Computed values

| formula | space group | case | measured | theory | volume [Å³ per atom] |
|---|---|---|---|---|---|
| Fe4PdAl2 | R-3m | under 2 GPa pressure | - | CHGNet 0.3.0 (machine-learned potential) | 12 |
| TiWNiAl5 | P2 | +3% uniaxial strain along [010] | - | PET-OMat-S (machine-learned potential) | 15 |
| Ti3Pt2NiSi3 | P3m1 | - | - | r2SCAN | 16 |
| Co3Ni | R-3m | -3% equibiaxial strain in (0001) | - | MEAM (force field) | 11 |
| U2SbN2 | P-3m1 | - | U2SbN2 (I4/mmm): volume 18.67 Å³/atom (diffraction) | OFR2 | 18 |
| SrMgO4 | C2 | - | - | PBEsol | 12 |
| Ti2OF5 | Imm2 | - | - | r2SCAN | 14 |
| HfTiCr4 | Pmma | ε_[100] = -4.5%, uniaxial | - | r2SCAN | 14 |
| AlAuF6 | R-3 | - | - | r2SCAN | 12 |
| Cr3Ni | Pm-3n | - | - | LDA | 11 |
| Rb2NbBr2I4 | I4/mmm | - | - | SevenNet-0 (machine-learned potential) | 42 |
| CuAuBi2Te6 | Cm | ε_[001] = +1.6%, uniaxial | - | HSE06 | 34 |